Computed values

We ran PBE+D3(BJ) on WSSe [P-3m1] (-1.5% isotropic strain within the (0001) plane) and found that its calculated smallest direct gap is 1.925 eV. As measured, WSSe (alloy, P63/mmc) has an optical gap of 1.77 eV (1 layer, micro-photoluminescence peak).
When AlBN2 [P3m1] (-4.5% isotropic strain within the (0001) plane) is calculated with DFT-HSE06, the calculated smallest direct gap is 6.224 eV.